{"compound": "NaInW2O8", "space_group": "P2", "system": "on the lattice of CuInW2O8", "method": "PBE+U", "calculated Eg (direct) [eV]": 2.880}
{"compound": "NaLiB2Cl8", "space_group": "Amm2", "method": "HSE06@PBE", "calculated Eg (direct) [eV]": 7.137}
{"compound": "LiBiHfTiO₆", "space_group": "F4̄3m", "system": "under 9 GPa pressure", "method": "HSEsol", "calculated Eg (direct) [eV]": 2.576}
{"compound": "rock-salt CsBr", "space_group": "Fm-3m", "system": "at 1 GPa", "method": "GGA-PBE", "calculated Eg (direct) [eV]": 4.455, "observed": "CsBr (Pm-3m) at ambient pressure: band gap 7.3 eV"}
{"compound": "SnGeN2", "space_group": "Ima2", "system": "-2.25% biaxial strain in the (001) plane", "method": "PBE0@PBE", "calculated Eg (direct) [eV]": 2.650}
{"compound": "calcite-type gallium borate", "method": "GW (G₀W₀@PBE)", "calculated Eg (direct) [eV]": 6.070}
{"compound": "ScSbSe₃", "space_group": "R3m", "system": "under 8 GPa pressure", "method": "r²SCAN", "calculated Eg (direct) [eV]": 0.983}
{"compound": "ordered Ge₀.₂₅Si₀.₇₅O₂", "space_group": "C2", "method": "HSE06@PBE", "calculated Eg (direct) [eV]": 6.832}
{"compound": "delafossite CuTaN2", "space_group": "R-3m", "system": "+1.6% biaxial strain in the (10-10) plane, other dimensions held", "method": "GLLB-SC", "calculated Eg (direct) [eV]": 2.157}
{"compound": "MgCdWGeO₆", "space_group": "R3", "method": "revPBE", "calculated Eg (direct) [eV]": 1.869}
{"compound": "MgZn2S2Se", "space_group": "Imm2", "system": "on the lattice of CdZn2S2Se", "method": "HSE06@PBE", "calculated Eg (direct) [eV]": 3.021}
{"compound": "Hf2ZrS6", "space_group": "P-3m1", "system": "+1.5% uniaxial strain along [1-100], other dimensions held", "method": "r2SCAN+D3(BJ)", "calculated Eg (direct) [eV]": 1.735}
{"compound": "ordered Al₀.₇₅Ga₀.₂₅Sb₀.₅As₀.₅", "space_group": "Fmm2", "method": "HSE06@PBE", "calculated Eg (direct) [eV]": 1.076}
{"compound": "Na₂AuP", "space_group": "Cmcm", "system": "uniaxially strained by +1% along [001], zero transverse strain", "method": "HSE06@PBE", "calculated Eg (direct) [eV]": 0.820}
{"compound": "InBN₂", "space_group": "P3m1", "method": "GGA-PBEsol", "calculated Eg (direct) [eV]": 0.815}
{"compound": "BiTaO4", "space_group": "Pbcn", "method": "HSE", "calculated Eg (direct) [eV]": 4.270, "observed": "BiTaO4 (P-1): band gap 2.77 eV (powder, UV-visible diffuse reflectance)"}